According to DFT-r2SCAN, SiH<sub>2</sub>Br<sub>2</sub> (C2/c) (at 2 GPa) has a calculated minimum direct energy gap of 5.319 eV. According to DFT-HSE06, Pb2Hg2ZnTe5 (I-4m2) (on the lattice of Cd2Hg2ZnTe5) has a calculated minimum direct energy gap of 1.169 eV. According to DFT-r2SCAN, Cs<sub>2</sub>PdS<sub>2</sub> (Cmc2<sub>1</sub>) has a calculated minimum direct energy gap of 1.582 eV. According to DFT-HSE06, Pb2Sn2S3Se (R-3m) has a calculated minimum direct energy gap of 0.244 eV. According to DFT-PBEsol, NaSr<sub>2</sub>Fe<sub>2</sub>N<sub>3</sub> (C2/c) (uniaxially strained by -1.5% along [100]) has a calculated minimum direct energy gap of 0.319 eV. At the HSE06+D3(BJ) level, C16H12N8O2 (P-1) shows a calculated minimum direct energy gap of 3.031 eV. At the HSEsol level, LaAgSbF (P4/nmm) (uniaxially strained by -3% along [001]) (remark: doubtful: the gap is so narrow that the bands may be crossed or inverted) shows a calculated minimum direct energy gap of 0.211 eV. At the DD-RSH-CAM level, SbSe<sub>2</sub> (C2/m) (-1% biaxial strain parallel to (001)) shows a calculated minimum direct energy gap of 1.280 eV. When unstrained MgSc2S4 (Fd-3m) is measured, the band gap is 3.0 eV (powder, 300 K, optical). At the r2SCAN+D3(BJ) level, MgSc<sub>2</sub>S<sub>4</sub> (R-3m) (shear strain of +3.6% between the [11-20] and [1-100] directions) shows a calculated minimum direct energy gap of 2.536 eV. According to HSE06+D3(BJ), C<sub>10</sub>H<sub>6</sub>Cl<sub>6</sub>N<sub>2</sub>O<sub>2</sub> (P-1) has a calculated minimum direct energy gap of 3.750 eV. At the DFT-PBEsol level, TeS2 (P-3m1) shows a calculated minimum direct energy gap of 0.386 eV. At the DFT-HSE06 level, MgHg<sub>4</sub>S<sub>3</sub>Se<sub>2</sub> (R3m) shows a calculated minimum direct energy gap of 0.274 eV.